Computed values

Within r2SCAN, V2N (P42/mnm) is found to have a mean atomic volume of 11 Å³/atom. Cu4Si (I4/m) was studied in PET-OMat-S (machine-learned potential), where its bulk modulus B equals 139 GPa. Within r2SCAN, Mn5B3 (I4/mcm) is found to have an electronic density of states near the Fermi level (within about 0.4 eV) of 0.435 states/eV per atom, a spin polarisation near the Fermi level of 33.29 %, a VRH shear modulus G of 167.2 GPa, an E_VRH of 389.6 GPa, a single-crystal elastic constant C11 of 435.7 GPa and a single-crystal elastic constant C12 of 44.05 GPa. Within PBEsol, Cd2Zn4S5Te (P3) is found to have a mean atomic volume of 22 Å³/atom. V5ZnC2 (Immm) was studied in r2SCAN+rVV10 (remark: doubtful: it includes the strain energy of another functional's geometry), where its formation enthalpy equals -0.4 eV atom⁻¹. BiNbO4 (Cmc21) ([100] axis strained uniaxially by +1%) was studied in HSE06, where its unit cell dimension a equals 3.931 Å, its length of lattice vector b equals 15.09 Å, its c equals 5.631 Å, its ρ equals 7.274 g/cm3, its ⟨dNN⟩ equals 2.001 Å and its minimum first-shell distance around Bi equals 2.234 Å. When unstrained BiNbO4 (phase not stated) is measured, the density is 7.297 g/cm³ (from XRD lattice parameters). Within PBEsol, Li3ReO4 (Imm2) (remark: doubtful) is found to have a reciprocal of the direction-averaged inverse hole effective mass of 0.757 mₑ. Within HSE06, Nb3Mo2Al (P4/mmm) is found to have a bulk modulus B of 200 GPa. Within HSE06+D3, HfTi2SnS8 (P3m1) (at a pressure of 3 GPa) is found to have a ΔV/V0 of -8.552 %. Within rev-vdW-DF2, TaNb3S8 (Imm2) (at 3 GPa) is found to have an electronic density of states near the Fermi level (within about 0.4 eV) of 0.686 states/eV per atom. CsCuZnSe2 (Cmme) was studied in PBEsol, where its reciprocal of the direction-averaged inverse hole effective mass equals 1.028 mₑ, its VRH shear modulus G equals 11.28 GPa, its E_VRH equals 29.18 GPa, its Poisson's ratio from the Hill-averaged bulk and shear moduli equals 0.293 and its longitudinal acoustic velocity (polycrystalline average) equals 2.701 km s⁻¹. L12 VCo3 (+3% (111) biaxial strain) was studied in r2SCAN, where its mean atomic volume equals 11 Å³/atom. When unstrained VCo3 (P6/mmm) is measured, the volume is 11.21 Å³/atom (diffraction). Within r2SCAN+D3(BJ), CaMgTi4O10 (Amm2) (remark: doubtful) is found to have an electron effective mass m* of 1.33 mₑ. Mo2SnS6 (P-3m1) was studied in rev-vdW-DF2, where its electronic density of states near the Fermi level (within about 0.2 eV) equals 0.285 states/eV per atom. Cs2MgSnTe4 (I-42m) was studied in B1WC, where its mean atomic volume equals 38 Å³/atom. Within r2SCAN, Cu2SiSe3 (P21/c) (-1.5% (001) biaxial strain) is found to have an electron effective mass m* of 0.17 mₑ. Within PET-OMat-S (machine-learned potential), Pb4MnSe2Te3 (I4mm) (remark: not the ground state) is found to have a lowest zone-centre optic mode frequency (negative when imaginary) of -72.17 cm^-1. La6As2SbBi3 (C2/m) (-1% biaxial strain in the (010) plane) was studied in r2SCAN, where its mean atomic volume equals 34 Å³/atom. antifluorite Mg2Ge was studied in MN12-SX, where its calculated minimum vertical band gap equals 1.149 eV. When Mg2Ge (Fm-3m) is measured, the smallest direct gap is 1.6 eV (fluorite, Γ15 to Γ1 transition, from optical spectra). UV2O6 (C2/m) was studied in MACE-MPA-0 (machine-learned potential) (remark: without LO-TO splitting), where its highest-frequency Γ mode without LO–TO splitting equals 604 cm^-1. Within PBEsol, W6Si3C2N (P2) (+1% (001) biaxial strain) is found to have an electronic density of states near the Fermi level (within about 0.4 eV) of 0.467 states/eV per atom, a strain energy of 3.452 meV per atom and a mean in-plane normal stress in the tension-positive convention of 4.149 GPa. ScZrP2 (P4/mmm) was studied in MS-B86bl (remark: doubtful: it includes the strain energy of another functional's geometry), where its energy per atom referenced to the R-3m atomic arrangement equals 0.200 meV per atom. Lu8O8H7F (R3m) (at a pressure of 10 GPa) was studied in HSE06, where its calculated minimum vertical band gap equals 4.367 eV and its reciprocal of the direction-averaged inverse hole effective mass equals 1.119 mₑ. Within HSE06, Na2VS2F (C2/m) (at a pressure of 16 GPa) (remark: doubtful: it relaxed to a cell whose proportions differ from the given one's by over 8%) is found to have a calculated Eg of 1.3 eV. Within PET-MAD-S 1.6+D3(BJ) (machine-learned potential), KHgPS4 (I-4) (remark: doubtful: it relaxed to a cell whose proportions differ from the given one's by over 8%) is found to have a mean atomic volume of 29 Å³/atom. NbNi2 (Fd-3m) (-1.6% (001) biaxial strain) was studied in MN15-L, where its electronic density of states near the Fermi level (within about 0.2 eV) equals 1.661 states/eV per atom. CuPbF6 (P-3) was studied in SevenNet-0 (machine-learned potential) (remark: doubtful: it relaxed to a cell whose proportions differ from the given one's by over 8%), where its mean atomic volume equals 16 Å³/atom. Within rev-vdW-DF2, In7GaSe4S4 (P3m1) (-3% (0001) biaxial strain) is found to have a mean atomic volume of 27 Å³/atom. H4Hg2N2BrCl (Pmm2) (+2.4% (001) biaxial strain, out-of-plane dimension fixed) was studied in r2SCAN, where its reciprocal of the direction-averaged inverse hole effective mass equals 0.928 mₑ, its strain energy equals 3.558 meV per atom and its mean in-plane normal stress in the tension-positive convention equals 1.670 GPa. Within PBEsol, In4NP2Sb (Pm) is found to have an electronic density of states near the Fermi level (within about 0.2 eV) of 0.193 states/eV per atom. AuInSe2 (R-3m) was studied in HSE06, where its formation enthalpy equals -0.2 eV atom⁻¹. Fe4STe3 (P4mm) (+4.5% biaxial strain in the (001) plane, other dimensions held) was studied in MGGAC, where its calculated Eg equals 0.0 eV.